{"compound": "strontium silver gold oxide Sr2AgAuO4", "space_group": "C2/m, #12", "method": "PET-OMat-S (machine-learned potential)", "volume [Å³ per atom]": 16.2}
{"compound": "r-BN", "system": "at 3 gigapascals", "observed": "BN (F-43m) at ambient pressure: volume 5.91 Å³/atom (diffraction)", "method": "GFN1-xTB (tight binding)", "volume [Å³ per atom]": 8.1}
{"compound": "Heusler TiCo2Al", "space_group": "Fm-3m", "system": "+3.6% biaxial strain in the (001) plane", "method": "DFT-r2SCAN", "volume [Å³ per atom]": 12.7}
{"compound": "orthorhombic NiGe", "system": "biaxial ε∥ = -3%, (001) plane", "observed": "unstrained NiGe (Pnma): volume 13.40 Å³/atom (diffraction)", "method": "WC", "volume [Å³ per atom]": 13.0}
{"compound": "magnesium nitride Mg3N2", "space_group": "P6_3/mmc, #194", "system": "biaxial ε∥ = +3%, (0001) plane", "method": "SCAN+rVV10", "volume [Å³ per atom]": 12.9}
{"compound": "B2NP", "space_group": "Pmn2_1, #31", "system": "uniaxial strain ε = -0.75% along [010]", "method": "GFN1-xTB (tight binding)", "volume [Å³ per atom]": 8.8}
{"compound": "Ge6SiC", "space_group": "P3m1, #156", "system": "biaxial ε∥ = -0.75%, (0001) plane", "method": "DFT-HSE06", "volume [Å³ per atom]": 19.5}
{"compound": "EuOF", "space_group": "R-3m, #166", "method": "DFT-HSE06", "volume [Å³ per atom]": 14.0}